Formula & Symmetry & System & Theory & Remark & Result & measured \\
\hline
Al2MnCu & P4/mmm & (110) surface, 8.0 Å film & GGA-PBE & - & workfunction 4.59 eV & - \\
CsSb2S4 & P-1 & - & HSE06@PBE & - & theoretical energy gap 2.22 eV & band gap 2.05 eV (experimental gap quoted from McCarthy and Kanatzidis) \\
GaSe & - & 2D form & DFT-LDA & - & ionization energy 5.89 eV & - \\
cubic PbGe & F$\bar{4}$3m, no. 216 & - & SCAN & - & density of states within about 0.4 eV of the Fermi energy 0.169 states/eV per atom & - \\
orthorhombic RuWO$_{4}$(100) & Cmmm, no. 65 & 10.2 Å thick film & PET-MAD-S 1.6 (machine-learned potential) & - & surface energy 1.74 J/m^2 & - \\
orthorhombic NiCoGeSi(110) & Pmm2, no. 25 & 4.5 Å thick film & GGA-PBE & - & theoretical energy gap 0.00 eV & - \\
Mo6PtAl & Pm-3 & neutral Al-on-Pt antisite, 32-atom cell, from the pure elements & GGA-PBEsol & - & E$_{f}$ 0.09 eV & - \\
CuPt-ordered Ga$_{0.5}$Al$_{0.5}$As(11$\bar{2}$0) & - & 12.0 Å thick film & HSE06@PBE & - & ionization energy 5.50 eV & - \\
cristobalite-type BAsO$_{4}$ & - & neutral missing B atom, 30-atom simulation cell, with respect to the elemental phases & PBEsol+D3(BJ) & doubtful: it includes the strain energy of another functional's geometry & E$_{f}$ 10.06 eV & - \\
hexagonal Sn$_{2}$InAu & P$\bar{6}$m2, no. 187 & - & PET-MAD-S 1.6 (machine-learned potential) & - & G$_{H}$ 12.71 GPa; Hill Young's modulus E$_{H}$ 35.63 GPa; elastic stiffness coefficient c$_{11}$ 84.20 GPa; elastic stiffness coefficient c$_{12}$ 49.70 GPa; elastic stiffness coefficient c$_{13}$ 48.57 GPa; elastic stiffness coefficient c$_{33}$ 78.35 GPa & - \\
GaPO4 & C2221 & (110) surface, 9.7 Å film & GGA-PBE & - & ionization energy 7.87 eV & - \\
C16 NiZr$_{2}$(101) & I4/mcm, no. 140 & 10.0 Å thick film & r²SCAN & - & density of states within about 0.2 eV of the Fermi energy 1.048 states/eV per atom & - \\
trigonal NbMnP$_{2}$(10$\bar{1}$0) & P$\bar{3}$m1, no. 164 & 8.6 Å thick film & GGA-PBE & - & workfunction 4.95 eV & - \\
TaCu & R-3m & - & GGA-PBE & - & density of states within about 0.2 eV of the Fermi energy 0.758 states/eV per atom; average Fermi velocity 5.423 10⁵ m/s & - \\
tetragonal RuO$_{2}$ & I4$_{1}$/amd, no. 141 & Sb incorporated on the Ru sublattice, 25% Sb substitution & DFT-LDA & - & density of states within about 0.4 eV of the Fermi energy 0.595 states/eV per atom & - \\
B11 TiAg & P4/nmm & (110) surface, 6.1 Å film & GGA-PBEsol & - & density of states within about 0.2 eV of the Fermi energy 1.253 states/eV per atom & - \\
triclinic AlScBr$_{2}$Cl$_{4}$ & P$\bar{1}$, no. 2 & - & GGA-PBE & - & electron effective mass m* 1.18 m_e & - \\
chalcopyrite CdGeAs$_{2}$ & I$\bar{4}$2d, no. 122 & - & HSE06+D3(BJ) & - & theoretical min. direct gap 0.452 eV & band gap 0.53 eV \\
orthorhombic Al$_{5}$LiO$_{8}$ & Pmna, no. 53 & neutral missing Al atom (site 3 of 3), supercell of 28 atoms & r²SCAN & - & net magnetic moment of the simulation cell (spin only) 3 Bohr magnetons; maximum site-projected spin moment 0.436 Bohr magnetons & - \\
TiN(110) & - & 6.0 Å thick film & GGA-PBEsol & - & workfunction 3.39 eV & TiN (Fm-3m): work function 4.5 eV (approximate value) \\
rhombohedral ordered Sn$_{0.2}$Si$_{0.8}$C & R3m, no. 160 & In incorporated on the Si sublattice (site 3 of 4), on 1 of 16 sublattice sites & r2SCAN+rVV10 & doubtful: the moment doesn't fit the electron count, so bands are partly filled on this k-mesh & theoretical width of the largest electronic gap close to E$_{F}$ 1.397 eV; theoretical occupied-unoccupied gap 0.000 eV & - \\
C54 TiSi2 & Fddd & (001) surface, 10.6 Å film & PW91 & doubtful: it includes the strain energy of another functional's geometry & surface energy 1.80 J/m^2 & - \\
monoclinic Ti$_{2}$HfWO$_{8}$ & P2, no. 3 & - & GGA-PBEsol & - & V/N 12.3 Å3/atom & - \\
monoclinic Cd$_{3}$ZnMg$_{2}$O$_{6}$ & Cm, no. 8 & - & SevenNet-0 (machine-learned potential) & - & aggregate shear-wave velocity V$_{S}$ 2.358 km s⁻¹; elastic Debye temperature θ$_{D}$ 324.8 K & - \\